L12 VIr3 by DFT-PBEsol => lowest optical phonon at the zone centre (negative if imaginary) 124.0 cm⁻¹
CuPt-ordered InAlP2 [R3m], -3% biaxial strain in the (0001) plane by PET-OMat-S+D3(BJ) (machine-learned potential) => lowest optical phonon at the zone centre (negative if imaginary) 62.29 cm⁻¹, mean lattice thermal conductivity at 300 K 31.21 W/(m K), lattice thermal conductivity across the c axis at 300 K 33.27 W/(m K), lattice thermal conductivity along the c axis at 300 K 27.09 W/(m K), mean lattice thermal conductivity at 300 K with a single isotope of each element 31.30 W/(m K)
tetragonal YRu2Cu2C [#123] by SevenNet-0 (machine-learned potential) => shear modulus (Hill average) 28.70 GPa, Young's modulus (Hill average) 81.13 GPa, elastic constant C11 276.1 GPa, elastic constant C12 109.0 GPa, elastic constant C13 112.0 GPa, elastic constant C33 204.3 GPa
orthorhombic NbGa [#63], -1.5% biaxial strain in the (010) plane, other dimensions held by DFT-r2SCAN => mean distance to the nearest neighbour 2.519 Å, shortest distance from Nb to its first shell of neighbours 2.627 Å, longest distance from Nb to its first shell of neighbours 3.138 Å
rhombohedral NaZr2BiTe2 [#166], at 4.5 GPa by DFT-r2SCAN (remark: without LO-TO splitting) => highest zone-center phonon 214 cm⁻¹
zinc-blende ZnSe [F-43m], +3% uniaxial strain along [111] by DFT-PBEsol (remark: without LO-TO splitting) => highest zone-center phonon 206 cm⁻¹; vs measured: unstrained ZnSe (zinc blende, F-43m): highest zone-centre phonon = 205 cm⁻¹ (powder, 300 K, Raman scattering)
trigonal Hf2ZrS3Se3 [#156], at 2 GPa by HSE06+D3 => theoretical band gap 0.83 eV
orthorhombic Mg2Cd2SSe2Te [#38] by HSE12s => theoretical smallest direct gap 2.034 eV
PdTaNbS4Se2 [Cm] by HISS (remark: doubtful: it includes the strain energy of another functional's geometry) => energy of mixing from PdTa2S4Se2 and PdNb2S4Se2 in the C2/m structure 0.253 meV/atom
trigonal Rb2TeO3 [#150], +0.75% biaxial strain in the (0001) plane by DFT-r2SCAN => volume 23.2 Å³ per atom; vs measured: unstrained Rb2TeO3 (C2/m): volume = 22.73 Å³/atom (diffraction)
cubic OsGe [#198] by DFT-HSE06 => formation energy -0.02 eV per atom
α-SnO [P4/nmm], -3% uniaxial strain along [110], other dimensions held by DFT-r2SCAN => theoretical band gap 0.00 eV; vs measured: unstrained SnO (P4/nmm): band gap = 0.7 eV (indirect, optical absorption)
tetragonal CaScGa [#129] by DFT-PBEsol => lattice constant a 4.625 Å, lattice constant c 7.103 Å, density 3.383 g/cm³, mean distance to the nearest neighbour 2.857 Å
Ba2LaNbO6 [C2/m], +1% uniaxial strain along [010] by mTASK => theoretical smallest direct gap 4.523 eV
tetragonal ZnGa2SiN4 [#121] by DFT-PBEsol => static dielectric constant 10.1
K2ZnO2 [Ibam] by DFT-PBEsol => volume 16.5 Å³ per atom